DFT-r2SCAN gives Ga1 La3 Si1 in P2$_1$/m a resistivity–mean free path product along the worst axis of 78.9 ×10⁻¹⁶ Ω m². DFT-r2SCAN predicts that C3 Ta4 Zn1 in P6$_3$/mmc has a mean Ta Bader volume of 12.5 Å3, a mean Zn Bader volume of 17.6 Å3 and a mean C Bader volume of 11.3 Å3. r2SCAN+rVV10 predicts that C$_5$H$_9$NO$_6$S in P$\bar{1}$ has an atomic volume of 9.3 Å³ per atom. Measurements on it find a volume of 10.08 Å³/atom (295 K, diffraction). r2SCAN + spin-orbit coupling predicts that C14H14Zr in Cc has a VB spin splitting of 0.00 meV and a conduction-band spin splitting of 12 meV.